Calculated properties

According to DFT-PBEsol, Ga2Al4AsP2Sb3 [Pm] has a formation energy of -0.23 eV/atom.

According to SevenNet-0 (machine-learned potential), In2AlGaN4 (indium aluminum gallium nitride) [Pm] has a formation energy of -0.38 eV/atom.

At the WC level, the Ti-Pt-Ni-Al compound TiPtNiAl3 [Amm2] (remark: doubtful: it includes the strain energy of another functional's geometry) shows a formation energy of -0.65 eV/atom.

At the LAK level, β-lithium orthoarsenate (remark: doubtful: it includes the strain energy of another functional's geometry) shows a formation energy of -2.18 eV/atom. Experiment gives Li3AsO4 (Pmn21) a formation enthalpy of -1702 kJ/mol (298 K, Barin's thermochemical tables).

At the PET-OMat-S+D3(BJ) (machine-learned potential) level, In5AlN6 (indium aluminum nitride) [P2/m] shows a formation energy of -0.06 eV/atom.

At the PET-OMat-S (machine-learned potential) level, Ga6P5N [P31m] shows a formation energy of -0.37 eV/atom.

According to DFT-PBE, the Cu-Al compound Cu5Al [P2/m] has a formation energy of -0.09 eV/atom.

According to DFT-PBEsol, Ta3Nb3CN5 [P4mm] has a formation energy of -1.09 eV/atom.

According to DFT-PBE, SnSiO4 [C2] has a formation energy of -2.04 eV/atom.

According to DFT-PBEsol, Hf2GeSi3 [C2] has a formation energy of -0.58 eV/atom.

At the DFT-PBEsol level, ScAuGe (scandium gold germanide) [P63mc] shows a formation energy of -0.81 eV/atom.

At the DFT-PBE level, Sc2TaNbO8 (scandium tantalum niobium oxide) [Immm] (remark: doubtful: it includes the strain energy of another functional's geometry) shows a formation energy of -3.11 eV/atom.